Simulation summary

crystal & space group & case & observed & theory & remark & result \\
\hline
FeNi7 & Fm-3m & on the lattice of FePd7 & - & DFT-r2SCAN & without LO-TO splitting & top zone-centre optical mode 130 cm^-1 \\
RhAl$_{7}$ & P4/mmm, No. 123 & - & - & DFT-PBEsol & - & DOS within ~0.2 eV of E$_{F}$ 0.337 states/eV per atom \\
Cs$_{4}$K$_{3}$RbTe$_{4}$ & P-43m, No. 215 & - & - & DFT-PBEsol & - & G$_{H}$ 4.50 GPa; modulus of elasticity (Hill average) 12.03 GPa; highest Γ-point phonon frequency of the simulation cell 95.73 cm^-1; E$_{mix}$ (ref. CsRbTe and CsKTe, both F-43m) 0.345 meV/atom; isotropic Poisson ratio (VRH) 0.338; longitudinal acoustic velocity (polycrystalline average) 2.346 km/s \\
FeRu$_{3}$Ga$_{12}$ & Amm2, No. 38 & ε$_{biax}$ = +1.2% in the (001) plane & - & DFT-HSE06 & - & calculated minimum direct energy gap 1.267 eV; ΔE vs. the undeformed cell 3.659 meV/atom; half-trace of the in-plane stress tensor (compression negative) 2.828 GPa \\
MnZnP$_{2}$O$_{7}$ & C2, No. 5 & - & - & DFT-PBEsol & - & incompressibility 129 GPa \\
Co$_{2}$Ga$_{2}$Ge & P-3m1, No. 164 & - & - & PBEsol+SOC & - & DOS within ~0.2 eV of E$_{F}$ 0.659 states/eV per atom \\
wurtzite BP & P6$_{3}$mc, No. 186 & - & BP (F-43m): volume = 11.77 Å³/atom (diffraction) & DFT-r2SCAN & - & volume 11.7 Å^3/atom \\
Ag$_{2}$CdGeS$_{2}$Se$_{2}$ & C2, No. 5 & - & - & DFT-HSE06 & - & highest Γ-point phonon frequency of the simulation cell 368.5 cm^-1 \\
Zr$_{3}$ZnN & Pm-3m, No. 221 & - & - & WC & - & calculated energy gap 0.00 eV \\
SrMgAl$_{4}$ & P6/mmm, No. 191 & +2% axial strain in the [11-20] direction & - & DFT-HSE06 & - & calculated energy gap 0.00 eV \\
Nb3AuN & Pm-3m & - & - & r2SCAN+D3(BJ)-ATM+SOC & - & volume 15.1 Å^3/atom \\
MnAl & P4/mmm, No. 123 & - & MnAl (τ, P4/mmm): ordered moment = 1.94 μB (for Mn) & WC & - & DOS within ~0.2 eV of E$_{F}$ 0.985 states/eV per atom; Fermi-surface average of v$_{F}$ 2.749 10⁵ m/s; spin polarization around the Fermi energy -82.34 %; largest local spin magnetic moment μ$_{spin}$ 1.800 μB \\